Simulation summary

| formula | space group | case | functional | remark | E_form [eV/atom] | measured |
|---|---|---|---|---|---|---|
| Sc4FeCo | P4/mmm | - | r2SCAN meta-GGA | doubtful: it includes the strain energy of another functional's geometry | -0.1 | - |
| LaPdPtGe2 | F222 | F222 ordering | r2SCAN meta-GGA | - | -0.9 | - |
| Mo2NbW5 | Cmmm | - | optB88-vdW | doubtful: it includes the strain energy of another functional's geometry | 0.0 | - |
| V4Pd3Pt | Fmm2 | - | MACE-MPA-0 (machine-learned potential) | - | -0.3 | - |
| Ti2PdNiSi4 | Pm | - | DFT (PBEsol) | - | -0.6 | - |
| Ba3Sb2P | P-62m | - | MACE-MPA-0 (machine-learned potential) | - | -1.0 | - |
| TiGaF6 | R-3 | - | DFT-LDA | doubtful: it includes the strain energy of another functional's geometry | -3.1 | - |
| Ti8SiC3 | R-3m | - | DFT-LDA | doubtful: it includes the strain energy of another functional's geometry | -0.5 | - |
| Sn4TiS4Se6 | P3m1 | - | r2SCAN+D3(BJ) | - | -0.7 | - |
| Zn6CTeCl6 | P4/mmm | - | r2SCAN meta-GGA | - | -0.5 | - |
| Mn3Ga2Si | Cmmm | - | r2SCAN meta-GGA | - | -0.2 | - |
| InAl5AsSb5 | P3m1 | - | TPSS | doubtful: it includes the strain energy of another functional's geometry | -0.1 | - |
| WRhCoCu | F-43m | - | r2SCAN meta-GGA | doubtful | 0.1 | - |
| Cu2HgHfS3Se | Cm | - | HSE06 hybrid DFT | doubtful: it includes the strain energy of another functional's geometry | -0.7 | - |
| C8H6N2O2Te4 | P-1 | - | HSE06+D3(BJ) | doubtful: it includes the strain energy of another functional's geometry | 0.1 | - |
| SrMn3O4 | P4/mmm | - | r2SCAN meta-GGA | - | -2.1 | - |
| Pt2Sn3 | P6_3/mmc | - | MACE-MPA-0 (machine-learned potential) | - | -0.5 | - |
| ordered Hf0.25Zr0.75Sb0.5As0.5 | P3m1 | - | DFT (PBEsol) | - | -1.0 | - |
| AuPd4In | Cmmm | - | AM05 | doubtful: it includes the strain energy of another functional's geometry | -0.3 | - |
| Ru4Co2PdNi | Amm2 | - | DFT (PBEsol) | - | 0.2 | - |
| ordered SnCdS1.5Se0.5 | P4/mmm | - | MACE-MPA-0 (machine-learned potential) | - | -0.4 | - |
| Sr2AgGa | R3m | - | PET-OMat-S (machine-learned potential) | - | -0.3 | - |
| Ca2AgAuAs2 | P-6m2 | - | AM05 | doubtful: it includes the strain energy of another functional's geometry | -0.8 | - |
| Pb2CdSnSe4 | Cmmm | - | AM05 | doubtful: it includes the strain energy of another functional's geometry | -0.5 | - |
| Ta3Pd | Pm-3n | - | HSE06 hybrid DFT | - | -0.2 | - |
| NbPd | P4/mmm | - | HSE06 hybrid DFT | - | -0.4 | - |
| Y2Hf2Ir3 | R-3m | - | HSE06 hybrid DFT | doubtful: it includes the strain energy of another functional's geometry | -1.1 | - |
| SrPt2Zn3 | P6/mmm | - | PET-OMat-S (machine-learned potential) | - | -0.6 | - |
| SiGe3 | P-4m2 | - | r2SCAN meta-GGA | - | 0.0 | - |
| L12 PuAl3 | - | - | PET-OMat-S (machine-learned potential) | - | -0.3 | PuAl3 (9-layer polytype, R-3m): formation enthalpy -180.7 kJ/mol, or -0.4683 eV/atom (solution calorimetry) |
| Ge3Nb3N4O6 | Amm2 | - | r2SCAN meta-GGA | - | -1.4 | - |
| RbGaAsH | P6_3mc | - | DFT-LDA | doubtful: it includes the strain energy of another functional's geometry | -0.4 | - |